According to DFT (PBEsol), AuIn<sub>2</sub>Sn in Pm (remark: without LO-TO splitting) has an ω<sub>max</sub>(Γ) of 128 1/cm.
At the r2SCAN+D3(BJ)-ATM level, ordered Cd<sub>0.75</sub>Zn<sub>0.25</sub>O in P-43m (biaxially strained by -1% in the (110) plane) shows a computed smallest valence-to-conduction band gap at the same k-point of 0.184 eV. Measurements on unstrained Cd0.75Zn0.25O (alloy, Fm-3m) find an optical gap of 2.8 eV.
At the Stillinger-Weber (force field) level, Cd4SSe3 in Pm (+0.8% biaxial strain in the (001) plane) shows a lowest zone-center optical phonon frequency (negative if imaginary) of 76.31 1/cm.
According to PET-OMAD-S (machine-learned potential), ordered W<sub>0.375</sub>Mo<sub>0.625</sub> in P-4m2 (remark: without LO-TO splitting) has an ω<sub>max</sub>(Γ) of 249 1/cm.
At the DD-RSH-CAM level, O<sub>6</sub>Ti<sub>2</sub>Zr in Cm (pressurized to 7.5 GPa) shows a computed bandgap energy of 6.0 eV.
At the DFT (PBEsol) level, BaMn<sub>2</sub>Sn<sub>2</sub> in I4/mmm (+2.25% shear deformation between [100] and [001]) shows an average DOS within approximately ±0.2 eV of the Fermi level of 0.357 states/eV per atom and a maximum spin magnetic moment on a single atom of 3.584 Bohr magnetons.
At the r2SCAN meta-GGA level, GeNi<sub>2</sub>O<sub>4</sub> in Fd-3m (pressurized to 16 GPa) shows a lowest zone-center optical phonon frequency (negative if imaginary) of 176.0 1/cm.
According to PBEsol+D3(BJ)-ATM, K3H2Br in P-3m1 has a CBM effective mass of 0.47 m₀.
According to r2SCANh, LiSScSe in Cc has a volume per atom of 25 Å3/atom.
According to HISS, AgO<sub>2</sub>Sr in P4/mmm (-0.8% axial strain in the [001] direction) (remark: without LO-TO splitting) has an ω<sub>max</sub>(Γ) of 574 1/cm.
At the EAM (force field) level, Mo<sub>2</sub>W in P-1 (biaxially strained by -3% in the (010) plane) shows an E(ε) − E(0) of 45.98 meV atom⁻¹ and an average in-plane stress (tensile positive) of -16.04 GPa.
At the PET-OMat-S (machine-learned potential) level, Ba<sub>4</sub>BiBrTe<sub>2</sub> in I4/mmm shows a bulk modulus B of 25 GPa.
At the PET-OMAD-S (machine-learned potential) level, Na4CdN2 in R-3m (remark: without LO-TO splitting) shows an ω<sub>max</sub>(Γ) of 572 1/cm.
At the BLYP level, Ba<sub>2</sub>Cl<sub>2</sub>MgTe<sub>2</sub> in I4/mmm shows a formation energy from the elements of -1.8 eV/atom.
According to r2SCAN+D4+SOC, Cd<sub>2</sub>CsP<sub>2</sub>Rb in P4mm has a formation energy from the elements of -0.4 eV/atom.
According to HSE06 hybrid DFT, Cd<sub>3</sub>Ga<sub>2</sub>InS<sub>3</sub>Sb<sub>3</sub> in Cm has a computed bandgap energy of 0.7 eV.
According to MS-B86bl, Ti2ZrC in C2/m has an average DOS within approximately ±0.2 eV of the Fermi level of 0.894 states/eV per atom.
At the DFT (PBEsol) level, Cd<sub>6</sub>HgS<sub>6</sub>Se in R3m shows a Debye temperature Θ<sub>D</sub> from the average sound velocity of 203.4 K.
According to DFT (PBEsol), BaGeIrO<sub>6</sub> in P312 (remark: not the ground state; doubtful) has a formation energy from the elements of -1.6 eV/atom.
According to r2SCAN meta-GGA, BaGa<sub>4</sub>O<sub>9</sub>Sr<sub>2</sub> in R32 (at the lattice parameters of BaSr<sub>2</sub>In<sub>4</sub>O<sub>9</sub>) (remark: doubtful; without LO-TO splitting) has an ω<sub>max</sub>(Γ) of 516 1/cm.
According to revTPSS, Bi<sub>3</sub>GaSe<sub>3</sub>Te<sub>3</sub> in Pm (remark: doubtful: the gap is so narrow that the bands may be inverted) has a m<sub>h</sub>* (harmonic average over directions) of 0.295 m₀.
According to DFT-LDA, AlB<sub>2</sub>Ga<sub>2</sub>Sb<sub>5</sub> in Cm (remark: doubtful: it includes the strain energy of another functional's geometry) has a formation energy from the elements of 0.2 eV/atom.
According to r2SCAN meta-GGA, C<sub>2</sub>TaTi in R3m (remark: without LO-TO splitting) has an ω<sub>max</sub>(Γ) of 723 1/cm.
According to HSE06 hybrid DFT, Li<sub>4</sub>PdYb in F-43m has a computed bandgap energy of 0.0 eV.